Calculated properties

According to mBEEF, NbAl2 in P6_422, No. 181 has a computed energy gap of 0.00 eV.

According to mBEEF, Mo2IrCo5 in Amm2 has a computed energy gap of 0.00 eV.

At the hybrid DFT (HSE06) level, Zn3Se2Te in P31m, No. 157 shows a computed energy gap of 1.94 eV.

In experiments on unstrained YCuO2 (phase not stated), the optical gap is 3.5 eV. According to MVS, 2H-YCuO2 in P63/mmc (+2.4% biaxial strain in the (10-10) plane, other dimensions held) has a computed energy gap of 2.82 eV.

According to DFT-LDA, CdCoF5 in Immm, No. 71 (FM state) has a computed energy gap of 0.00 eV.

According to HSE12s, SbN9 in R-3 (at 1 GPa) has a computed energy gap of 3.71 eV.

According to hybrid DFT (HSE06), MgZn2Te3 in Imm2, No. 44 has a computed energy gap of 2.46 eV.

According to TASK, ZnGeTe2 in P4/mmm has a computed energy gap of 0.00 eV.

According to hybrid DFT (HSE06), CeAgCd in P-62m, No. 189 (in the unit cell of CeCuCd) has a computed energy gap of 0.00 eV.

At the DFT (PBEsol) level, InAl5As4P2 in P3m1, No. 156 (pressurized to 2 GPa) shows a computed energy gap of 1.40 eV.

At the DFT-LDA level, PtCuAl in Imma, No. 74 shows a computed energy gap of 0.00 eV.

According to PBEsol+D3(BJ), Al3SbO7 in R3m (on the lattice of Al3PO7) has a computed energy gap of 1.26 eV.

According to PBEsol+D3(BJ), Na2SnBrI3 in I4mm, No. 107 (pressurized to 1.5 GPa) has a computed energy gap of 0.62 eV.

Experiment gives unstrained SiO2 (amorphous, fused silica) a band gap of 9.0 eV (298 K). According to hybrid DFT (HSE06), β-cristobalite silica in I-42d, No. 122 (under biaxial strain of -1.2% in the (100) plane) has a computed energy gap of 7.71 eV.

According to DFT-LDA, Ca2AsI in P3m1 (+3.38% shear strain between [0001] and [1-100]) has a computed energy gap of 1.87 eV.

At the RS-DDH level, ordered K0.5Rb2.5AgBr2 in C2/m, No. 12 (-2.25% strain along [100], no Poisson relaxation) shows a computed energy gap of 3.28 eV.

According to HSE06+D3(BJ), sulfur trioxide in P2_1/c, No. 14 has a computed energy gap of 7.50 eV.

At the HSE06+D3(BJ) level, vanadium(III) bromide in C2/m, No. 12 (FM state) shows a computed energy gap of 2.15 eV.

As measured, unstrained Cd2ZnSe3 (alloy, P63mc) has a band gap of 1.99 eV (295 K, photoluminescence). According to revPBE0, Cd2ZnSe3 in P3m1, No. 156 (in the unit cell of Cd2ZnS3) has a computed energy gap of 2.71 eV.

When BiCrO3 (C2/c) is measured, the band gap is 2.7 eV (approximate value). At the PBEsol+DMFT level, BiCrO3 in R3c (remark: not the ground state) shows a computed energy gap of 2.51 eV.

At the GW (G0W0 from PBEsol) level, Pb2SbTaO6 in R-3, No. 148 (pressurized to 6 GPa) shows a computed energy gap of 1.24 eV.

At the HSE03 level, ordered Mg0.25Zn0.5Hg0.25Se in Aem2, No. 39 shows a computed energy gap of 1.66 eV.

According to mBJ, BaMn2F6 in P-31m, No. 162 has a computed energy gap of 5.11 eV.

According to LC-ωPBE, BaCaHgP2 in P1, No. 1 (P1 atomic arrangement with 64% mixed pairs) has a computed energy gap of 5.28 eV.